First-principles data

Gd3Fe5O12 (space group Ia-3d) was studied in PET-OMat-S (machine-learned potential), where its aggregate compressional wave velocity V_P equals 6.108 km/s, its S-wave velocity of the polycrystalline material equals 3.259 km/s and its Debye temperature derived from elastic moduli equals 466.1 K. In experiments on it, the Debye temperature is 491 K (from elastic constants).
Within r²SCAN, SrSnSe2 (space group Pmc21) is found to have an aggregate compressional wave velocity V_P of 3.413 km/s, a S-wave velocity of the polycrystalline material of 1.878 km/s and a Debye temperature derived from elastic moduli of 200.1 K.
Within PET-OMat-S (machine-learned potential), Al₄CdCoO₈ (space group No. 216) is found to have an aggregate compressional wave velocity V_P of 7.736 km/s, a S-wave velocity of the polycrystalline material of 4.043 km/s and a Debye temperature derived from elastic moduli of 618.0 K.
BGa₃P₄ (space group No. 121) (chemically ordered, I4̄2m) was studied in GFN1-xTB (tight binding), where its aggregate compressional wave velocity V_P equals 6.261 km/s, its S-wave velocity of the polycrystalline material equals 3.561 km/s and its Debye temperature derived from elastic moduli equals 436.9 K.
Within MACE-MPA-0 (machine-learned potential), La3ZnO (space group Pm-3m) is found to have an aggregate compressional wave velocity V_P of 3.910 km/s, a S-wave velocity of the polycrystalline material of 2.064 km/s and a Debye temperature derived from elastic moduli of 234.9 K.
Cu₄N (space group No. 221) (using the Co₄N cell parameters) was studied in MACE-MPA-0 (machine-learned potential), where its aggregate compressional wave velocity V_P equals 6.446 km/s, its S-wave velocity of the polycrystalline material equals 3.053 km/s and its Debye temperature derived from elastic moduli equals 473.6 K.
Within r²SCAN, Rh₇Zn (space group No. 225) is found to have an aggregate compressional wave velocity V_P of 6.050 km/s, a S-wave velocity of the polycrystalline material of 3.345 km/s and a Debye temperature derived from elastic moduli of 464.2 K.
Within PBEsol, AlMgNi₂ (space group No. 225) is found to have an aggregate compressional wave velocity V_P of 6.125 km/s, a S-wave velocity of the polycrystalline material of 3.182 km/s and a Debye temperature derived from elastic moduli of 456.8 K.
Within PET-MAD-S 1.6 (machine-learned potential), Cu₅Sc (space group No. 216) is found to have an aggregate compressional wave velocity V_P of 4.928 km/s, a S-wave velocity of the polycrystalline material of 2.656 km/s and a Debye temperature derived from elastic moduli of 374.3 K.
Within PBEsol, Mg5MnPt6 (space group Immm) (remark: not the ground state) is found to have an aggregate compressional wave velocity V_P of 4.378 km/s, a S-wave velocity of the polycrystalline material of 2.351 km/s and a Debye temperature derived from elastic moduli of 315.8 K.
PbSc₄Te₃ (space group No. 221) was studied in MACE-MPA-0 (machine-learned potential), where its aggregate compressional wave velocity V_P equals 4.076 km/s, its S-wave velocity of the polycrystalline material equals 2.324 km/s and its Debye temperature derived from elastic moduli equals 260.1 K.
Ca₈Co (space group No. 225) was studied in HISS, where its aggregate compressional wave velocity V_P equals 4.042 km/s, its S-wave velocity of the polycrystalline material equals 2.188 km/s and its Debye temperature derived from elastic moduli equals 213.2 K.